Computed values

According to r2SCAN with HSE06 band edges, niobium on the titanium site (Nb_Ti) in BaMg3N4Ti [Cm] (remark: further charges may be stable) has a (0/+1) charge transition level above the VBM of 2.79 eV and a donor ionization energy (0/+1) of 0.53 eV.
At the r2SCAN+U level, PrCoIrO6 [P312] shows a size of the spin moment μS per iridium atom with spin-orbit interaction, neglecting 4f moments of 0.99 μB and a size of the spin moment μS per oxygen atom with spin-orbit interaction, neglecting 4f moments of 0.17 μB.
At the r2SCAN+rVV10 level, the 197Au Mössbauer spectrum of Au2Bi5Sr5 [C2/m] shows an Au quadrupole splitting of 3.43 mm/s, a main component Vzz of the EFG tensor at Au of 32.2 ×10²¹ V/m² and an EFG asymmetry parameter η at the Au site of 0.14.
At the HSE06 level, Sr6ON2F3 [C2/m] shows a calculated E_gap of 1.11 eV.
According to r2SCAN, the 193Ir Mössbauer spectrum of In3IrSc3Sn2 [P-62m] has an Ir quadrupole splitting of 0.70 mm/s, a main component Vzz of the EFG tensor at Ir of 4.52 ×10²¹ V/m² and an EFG asymmetry parameter η at the Ir site of 0.00.
At the r2SCAN + SOC level, Fe2Rh3 [C2/m] shows a m_orb(Fe) for M ∥ [1 0 0.71] of 0.063 μB and a μ_orb of Fe (spins ∥ b) of 0.062 μB.
According to r2SCAN+rVV10, the 197Au Mössbauer spectrum of AuBr3K4 [Cmmm] has an Au quadrupole splitting of -0.07 mm/s, a main component Vzz of the EFG tensor at Au of -0.56 ×10²¹ V/m² and an EFG asymmetry parameter η at the Au site of 0.79.
According to HSE06 + SOC, BaN3Ni [C2/m] has an undoped Seebeck coefficient along the best-conducting direction at 900 K of 707 μV/K, an intrinsic S at T = 900 K along the principal axis with the second-largest σ of 260 μV/K and an intrinsic Seebeck coefficient along the least conductive principal axis at 900 K of -726 μV/K.
At the r2SCAN level, LaIr2B2C [I4/mmm] shows a main component Vzz of the EFG tensor at C of -2.39 ×10²¹ V/m².
At the r2SCAN level, the 197Au Mössbauer spectrum of Cu8Au2Si [C2/m] shows an Au quadrupole splitting of 0.36 mm/s, a main component Vzz of the EFG tensor at Au of 2.93 ×10²¹ V/m² and an EFG asymmetry parameter η at the Au site of 0.99.
According to r2SCAN + SOC, Rb2EuCl4 [I4/mmm] has a mL(Eu) with spins along the c direction of -0.003 μB and a Eu orbital magnetic moment (spin quantization axis along a) of 0.001 μB.
According to r2SCAN+rVV10 with HSE06 band edges, a vacancy on the oxygen sublattice (V_O) in chromium trioxide [Ama2] (site multiplicity 4, Wyckoff letter b, coordinates 0.25, 0.28, 0.13) (remark: further charges may be stable) has a (0/+1) charge transition level above the VBM of 1.97 eV and a donor ionization energy (0/+1) of 1.44 eV.
At the r2SCAN level, CaIr3Sn7 [R-3c] shows a main component Vzz of the EFG tensor at Ir of -8.34 ×10²¹ V/m² and an EFG asymmetry parameter η at the Ir site of 0.74.
At the r2SCAN level, BGaIr2Y [Cmcm] shows a main component Vzz of the EFG tensor at Ir of -18.4 ×10²¹ V/m², an EFG asymmetry parameter η at the Ir site of 0.12, an absolute value of the nuclear quadrupole coupling constant of iridium of 363 MHz and a position of the highest-frequency peak in the iridium NQR spectrum of 182 MHz.
As measured, CuInSSe (alloy, I-42d) has a band gap of 1.2 eV. According to GW (G0W0@HSE06), CuInSSe [I2_12_12_1] has a calculated E_gap of 1.25 eV.
According to r2SCAN + SOC, K2ReCl4F2 [I4/mmm] has a mL(Re) with spins along the c direction of -0.113 μB, a mL(Cl) with spins along the c direction of 0.015 μB, a mL(F) with spins along the c direction of -0.005 μB, an orbital magnetic moment of rhenium with spins along [1 −1 0] of -0.152 μB, an orbital magnetic moment of chlorine with spins along [1 −1 0] of 0.006 μB and an orbital magnetic moment of fluorine with spins along [1 −1 0] of 0.014 μB.